Calculated properties

| Crystal | Symmetry | Case | Functional | Result | measured |
|---|---|---|---|---|---|
| Sc2Se2IBr | #25 | - | DD-r²SCANH with spin-orbit coupling | calculated band gap 2.52 eV | - |
| SiH2S | #12 | - | r²SCAN+D4 | density 1.69 g/cm³; energy above competing phases 23 meV/atom | - |
| CaMnNH | #129 | - | r²SCAN+rVV10 | net moment 0.00 μB per atom | - |
| ScNbCo4 | #216 | - | LDA | net moment 0.00 μB per atom | - |
| cesium scandium double molybdate (CsScMo2O8) | #164 | - | r2SCAN | bulk modulus 29 GPa | - |
| TlAgO2 | #166 | - | r²SCAN+rVV10 | density 8.91 g/cm³; energy above competing phases 4 meV/atom; cohesive energy 3.39 eV/atom; states at Fermi level 0.13 per eV per atom | - |
| CeTi2O6 | #12 | - | r²SCAN+U | volume 12.5 Å³ per atom | CeTi2O6 (C2/c): volume 12.28 Å³/atom (diffraction) |
| K2BaMgBi2 | Pmc21 | - | r²SCAN+rVV10 | energy of formation -0.77 eV per atom | - |
| AgCrF3 | C2/c | - | r²SCAN+U | energy above competing phases 376 meV/atom | - |
| NaBeAs | I41md | no spin | r2SCAN | energy of formation -0.37 eV per atom | - |
| KMnWF6 | #47 | - | r²SCAN+U | density 4.46 g/cm³ | - |
| lithium hydrogen fluoride (LiHF2) | #166 | - | r2SCAN | volume 8.3 Å³ per atom | - |
| CuAlSnS4 | #74 | - | HSE06 | calculated band gap 1.46 eV | - |
| WReCo2B2 | #26 | - | r2SCAN | bulk modulus 365 GPa | - |
| Rb2Sr4PbBi2 | #164 | - | r2SCAN | calculated band gap 0.67 eV | - |
| CeGdAu | #62 | - | r2SCAN | net moment 0.00 μB per atom | - |
| Th2IBrCl6 | #5 | - | r²SCAN+rVV10 | energy of formation -2.31 eV per atom | - |
| TaCo4P2 | #136 | - | r2SCAN | volume 11.5 Å³ per atom | - |
| tetragonal lanthanum oxide fluoride | - | - | PBEsol, Reuss's bound at 300 K | Reuss bulk modulus at 300 K by PBEsol 109 GPa | - |
| KAl(CO3)2 | #166 | spin-unpolarized | r2SCAN | energy of formation -2.06 eV per atom | - |
| Ti5Ga3 | #140 | compare: elements | PBE | volume in PBE 16.39 Å³ per atom; formation energy in PBE -0.426 eV per atom; largest moment on an atom in PBE 0.44 μB | Ti5Ga3 (P63/mcm): volume 16.55 Å³/atom (diffraction) |
| LaNi2H7 | P6/mmm | - | r2SCAN | volume 7.8 Å³ per atom | - |
| BaBe2N2 | #140 | - | an optimally tuned hybrid with spin-orbit coupling | calculated band gap 2.68 eV | - |
| Ni2MnO4 | #74 | - | r²SCAN+U | density 5.53 g/cm³; energy above competing phases 58 meV/atom | - |